* La2MgCa [Pmm2]: HSE06 formation energy from the elements 0.02 eV/atom
* Hf2Nb2CN3 [Cmmm]: HSE06 DOS within ~0.2 eV of E_F 0.283 states/eV per atom
* CsAuCaTe2 [Cmme]: MACE-MPA-0 (machine-learned potential) (remark: without LO-TO splitting) highest-frequency Γ mode without LO–TO splitting 209 1/cm
* TiScNO2 [I212121]: MACE-MPA-0 (machine-learned potential) lowest zone-centre optic mode frequency (negative when imaginary) -168.2 1/cm
* SnZn2AuCa [I4mm]: AM05 cell volume per atom 21.0 Å³ per atom
* Zr4Mo4Al3Ga [Amm2], +2.4% biaxial strain in the (001) plane, other dimensions held: r²SCAN average nearest-neighbor distance 2.782 Å, shortest center-to-vertex distance in the Ga coordination polyhedron 2.761 Å, maximum first-shell Ga–neighbour separation r_max 2.902 Å
* Zn3SeTe2 [P63mc]: PBEsol lowest zone-centre optic mode frequency (negative when imaginary) 26.50 1/cm
* tetragonal GeP: r²SCAN+D3(BJ) cell volume per atom 17.5 Å³ per atom [experiment: GeP (C2/m): volume = 20.75 Å³/atom (90 K, diffraction)]
* HfTiSn2 [P4/mmm], on the lattice of HfTiAl2: PBEsol+SOC DOS within ~0.2 eV of E_F 0.492 states/eV per atom, Fermi-surface average of v_F 5.093 10⁵ m/s
* ZnSnSe [P3m1]: LDA lowest zone-centre optic mode frequency (negative when imaginary) 57.82 1/cm
* VMo5Ge2 [P-4m2]: HSE06 cell volume per atom 14.5 Å³ per atom
* Cu4CaAs2 [R-3m]: MACE-MPA-0 (machine-learned potential) cell volume per atom 16.3 Å³ per atom
* Au5La [P4/mmm]: vdW-DF DOS within ~0.2 eV of E_F 0.366 states/eV per atom
* AgPtCa6 [Amm2], under uniaxial strain of +0.75% in the [010] direction: PET-OMAD-S (machine-learned potential) cell volume per atom 31.1 Å³ per atom
* ZnScGaSe2STe [P1]: r²SCAN average ε_∞ 6.357, isotropically averaged refractive index n(λ → ∞) 2.521
* Al3Rh2Ir [P4/mmm]: PBEsol elastic constant C33 346.2 GPa, elastic constant C44 126.7 GPa, Poisson's ratio from the Hill-averaged bulk and shear moduli 0.284, longitudinal acoustic velocity (polycrystalline average) 6.110 km s⁻¹, aggregate shear-wave velocity V_S 3.358 km s⁻¹, elastic Debye temperature θ_D 471.6 K